| Formula | Symmetry | Case | Method | Remark | Result | lab value |
|---|---|---|---|---|---|---|
| Ruddlesden-Popper Sr2TiO4 | I4/mmm | -0.75% biaxial strain in the (100) plane | DFT (r2SCAN) | - | c lattice constant 12.49 Å; mass density 5.064 g/cc; average nearest-neighbor distance 2.096 Å; shortest Ti nearest-neighbour distance 1.930 Å; first-shell Ti bond distance (max.) 1.979 Å; lattice strain Δd/d0 of the (100) planes 0.446 % | unstrained Sr2TiO4 (I4/mmm): density = 4.7 g/cm³; unstrained Sr2TiO4 (K2NiF4 type, I4/mmm): a = 3.88, c = 12.6 Å (X-ray diffraction) |
| Mo2ReS3Se3 | - | ultrathin sheet, strained +1.5% along both in-plane axes | DFT (r2SCAN) | - | calculated Eg 0.00 eV | - |
| LiBSe2 | P3m1, #156 | (0001) plane strained biaxially by +1.5% | DFT (LDA) | - | strain energy 3.203 meV per atom; average of the two in-plane principal stresses (tension taken as positive) 2.006 GPa | - |
| V3CB2 | Amm2, #38 | - | PET-OMAD-S (machine-learned potential) | - | volume 9.5 Å³/atom | - |
| HfGeO4 | P-4m2, #115 | - | DFT (PBEsol) | - | volume 10.4 Å³/atom | HfGeO4 (I41/a): volume = 10.34 Å³/atom (diffraction) |
| WSnS4 | Cmmm, #65 | - | DFT (PBEsol) | - | mass density 5.712 g/cc; average nearest-neighbor distance 2.404 Å; length of lattice vector a 7.993 Å; unit cell dimension b 8.067 Å; c lattice constant 3.885 Å; mean distance between the tungsten site and the 6 closest atoms 2.387 Å | - |
| K2CoPdF6 | P4/mmm | - | DFT (PBEsol) | doubtful: a missing or small moment may come from starting with too little spin, or none | density of states N(E) averaged over approximately EF ± 0.2 eV 0.715 states/eV per atom; spin polarization near the Fermi level -73.60 % | - |
| rhombohedral BiFeO3 | - | (0001) plane strained biaxially by +0.75% | PBE+U | - | calculated Eg 2.14 eV | - |
| Sn2GeSeTe2 | P3m1, #156 | - | DFT (PBE) | - | calculated Eg 0.37 eV | - |
| Al3B5As8 | Pm, #6 | - | DFT (PBE) | - | volume 17.3 Å³/atom | - |
| HfTaNb2C4 | C2/m, #12 | - | DFT (PBEsol) | - | volume 11.3 Å³/atom | - |
| Cd2WGeO6 | R3, #146 | - | DFT (PBEsol) | - | mass density 7.171 g/cc; average nearest-neighbor distance 1.962 Å; length of lattice vector a 5.411 Å; c lattice constant 15.82 Å; mean distance between the tungsten site and the 6 closest atoms 1.967 Å | - |
| ordered Ge1.5Si1.5N4 | C2, #5 | shear strain of +1.5% between the [010] and [001] directions | DFT (PBE) | doubtful | hole effective mass mh* harmonically averaged over directions 1.309 m₀ | - |
| Ga2CS | P3m1, #156 | (10-10) plane strained biaxially by +1.2% | PET-MAD-S 1.6 (machine-learned potential) | - | volume 16.3 Å³/atom | - |
| Eu2Pt7In16 | Cmmm, #65 | - | PBE+U | - | volume 23.0 Å³/atom | - |
| TaRhCo2 | P4/mmm | - | DFT (PBEsol) | - | length of lattice vector a 3.704 Å; c lattice constant 3.645 Å; mass density 13.34 g/cc; average nearest-neighbor distance 2.598 Å; shortest Ta nearest-neighbour distance 2.598 Å; first-shell Ta bond distance (max.) 2.619 Å | - |